DFT-r2SCAN run on BaHfSnTe5 (space group Pc) finished: V/N = 37.0 Å^3/atom
DFT-r2SCAN run on YNiHfN3 (space group Pnma) finished: formation enthalpy = -1.38 eV atom⁻¹
DFT-r2SCAN run on Sc2PtAl (space group Fm-3m) finished: V/N = 18.5 Å^3/atom
DFT-HSE06 run on Ba7SrTi8O24 (space group I4mm) finished: density ρ = 5.90 g/cm³, decomposition energy (negative if stable) = 4 meV per atom
r²SCAN+rVV10 run on RbScO2 (space group I-42d) finished: V/N = 18.7 Å^3/atom; vs experiment: RbScO2 (P63/mmc): volume 14.63 Å³/atom (diffraction)
r²SCAN+rVV10 run on RuNbO5 (space group P4/nmm) (remark: the magnetic order is undecided) finished: total magnetic moment per atom = 0.13 Bohr magnetons per atom
DFT-r2SCAN run on Y2CrC2(100) surface (space group Pnma) finished: WF = 3.31 eV
DFT-r2SCAN run on Sc3RhB2 (space group Pmmm) finished: formation enthalpy = -0.74 eV atom⁻¹
DFT-r2SCAN run on AgInCr4S8(311) surface (space group F-43m) finished: γ_surf = 0.75 J/m²
DFT-r2SCAN run on Pd5Ag2Si3 (space group P1) finished: density ρ = 9.28 g/cm³, decomposition energy (negative if stable) = 36 meV per atom, atomisation energy per atom = 4.50 eV atom⁻¹, total DOS at the Fermi energy = 0.18 per eV per atom
DFT-r2SCAN run on Li6LaAs3 (space group R-3m) finished: total magnetic moment per atom = 0.00 Bohr magnetons per atom
r²SCAN+U run on Cu3Ru2Ta2O12 (space group Pn-3) finished: G-modulus = 103 GPa, elastic modulus = 269 GPa